Simulation summary

## Pd3Au5 in Cmmm
DFT (r2SCAN) results
volume: 16.5 Å³/atom

## SrW31 in Fm-3m, #225
DFT (r2SCAN) results
volume: 16.2 Å³/atom

## La2ScGaO6 in P21/c, #14
DFT (r2SCAN) results
volume: 12.6 Å³/atom

## LaHfSbO6 in P312, #149
hybrid DFT (HSE06) results
volume: 14.4 Å³/atom

## La6In2O in Fm-3m, #225
r²SCAN+rVV10 results
volume: 29.4 Å³/atom

## Ta2CTe2 in P3m1, #156
vdW-DF-cx results
volume: 19.3 Å³/atom

## SrPtSn in Pnma, #62
DFT (r2SCAN) results
volume: 24.4 Å³/atom
observed: volume = 23.97 Å³/atom (diffraction)

## HoCuS2 in Pnma, #62
DFT (r2SCAN) results
volume: 20.4 Å³/atom
observed: volume = 20.76 Å³/atom (diffraction)

## Cu2Mn3O8 in C2/m, #12
hybrid DFT (HSE06) results
volume: 10.0 Å³/atom
observed: volume = 10.04 Å³/atom (diffraction)

## ScSi2 in I41/amd
DFT (r2SCAN) results
volume: 16.9 Å³/atom
observed: ScSi2 (P6/mmm): volume = 14.97 Å³/atom (diffraction)

## MgPdAl6 in P4/mmm, #123
DFT (r2SCAN) results
volume: 18.6 Å³/atom

## Mg2Ir3Si in R-3m, #166
DFT (r2SCAN) results
volume: 15.5 Å³/atom